Calculated properties

- FeCu₄Al₅(101) surface in P4/mmm, film thickness 8.6 Å: r2SCAN (remark: doubtful: it includes the strain energy of another functional's geometry) γ_surf 1.84 J/m^2
- PtPdGeSi(100) surface in Pmn2₁, film thickness 7.2 Å: SCAN density of states N(E) averaged over approximately EF ± 0.2 eV 0.372 states/eV per atom
- CsPbBr3 in I4/mcm, (100) surface, 8.1 Å film: PBE+D3 electron affinity χ 3.32 eV
- HfZr₂GeO₈ in Pm, Va_{O}⁰ center (site 4 of 8), 24-atom host supercell, chemical potentials taken from the elemental phases: r2SCAN (remark: doubtful: it includes the strain energy of another functional's geometry) E_form 3.65 eV
- CuPt-ordered GaP₀.₅As₀.₅(112̄0) surface in R3m, film thickness 8.0 Å: HSE06@PBE electron affinity χ 3.71 eV
- Pt: PBE density of states N(E) averaged over approximately EF ± 0.4 eV 1.497 states/eV per atom, ħω_p (directional average) 8.850 eV, direction-averaged resistivity scaling figure of merit (ρ0λ) 3.485 10⁻¹⁶ Ω m²; vs measured: plasma energy 5.1 eV
- RuIr(110) surface in P4/mmm, film thickness 9.6 Å: LDA (remark: doubtful: it includes the strain energy of another functional's geometry) γ_surf 3.69 J/m^2
- PbBr₂ in Cmce, nanosheet, number of layers: 1: LDA calculated smallest valence-to-conduction band gap at the same k-point 2.978 eV; vs measured: bulk PbBr2 (Pnma): optical gap 3.97 eV (8 K, polarized reflectance)
- InAlAs2 in P3m1, (11-20) surface, 4.1 Å film: LDA calculated VBM–CBM gap 1.85 eV
- ordered Ba₀.₅Sr₀.₅Zr₀.₅Ti₀.₅O₃ in F4̄3m: SevenNet-l3i5 (machine-learned potential) Debye temperature from elastic constants 526.0 K
- BN(110) surface in F4̄3m, film thickness 12.8 Å: PET-OMat-S (machine-learned potential) γ_surf 2.79 J/m^2
- chalcopyrite MgSiN₂(110) surface in I4̄2d, film thickness 9.8 Å: PBE+D3(BJ) electron affinity χ 2.79 eV
- Bi2Sb2Se3Te3 in Cm, (010) surface, 8.4 Å film: PBEsol electron affinity χ 3.92 eV
- Pt2Al3 in P-3m1: vdW-DF-cx density of states N(E) averaged over approximately EF ± 0.4 eV 0.190 states/eV per atom
- alpha-Al₂O₃ in R3̄c: PBEsol+D3(BJ) (remark: doubtful: it includes the strain energy of another functional's geometry) E_f -3.18 eV/atom; vs measured: formation enthalpy -1669.8 kJ/mol (α, 298 K)
- In₂Ga₃AlN₆ in P3m1, Va_{N}⁰ center (site 1 of 6), calculated in a cell of 48 atoms: PBEsol average displacement of first-nearest-neighbor atoms away from the defect site -0.045 Å, maximum host-atom displacement 0.288 Å
- La₃Al₁₁ in C2/m: r2SCAN density of states N(E) averaged over approximately EF ± 0.4 eV 0.330 states/eV per atom
- Mg3Zn2O5 in I4/mmm, Bi substituting for Mg (site 1 of 2), 1 in 15: PET-OMAD-S (machine-learned potential) substitution energy 6.48 eV
- ScCu₂InO₄ in P3̄m1, Zn_{In} center, 1-in-4 doping, with -1% equibiaxial strain parallel to (0001): PBEsol substitution energy 1.04 eV
- ordered Ga₀.₃₇₅Al₀.₆₂₅P in P3m1, O_{P} center (next to 2 Al and 2 Ga), 1 out of 16: PBE+D3 (remark: doubtful: the moment doesn't fit the electron count, so bands are partly filled on this k-mesh) calculated largest energy gap near the Fermi level 0.278 eV, calculated HOMO-LUMO gap 0.000 eV
- ordered Ta₀.₂₅Nb₀.₇₅O₂(010) surface in Cmmm, film thickness 3.5 Å: r2SCAN workfunction 5.51 eV
- BaSrCuWO₆ in I4̄: TPSS largest single-site spin moment (m_max) 0.628 μ_B
- AlInGa₄As₆ in Cm: PET-OMAD-S (machine-learned potential) E_f -0.30 eV/atom
- ordered In₀.₅Ga₀.₅Se in R3m, nanosheet, 2 monolayers: LDA calculated VBM–CBM gap 0.85 eV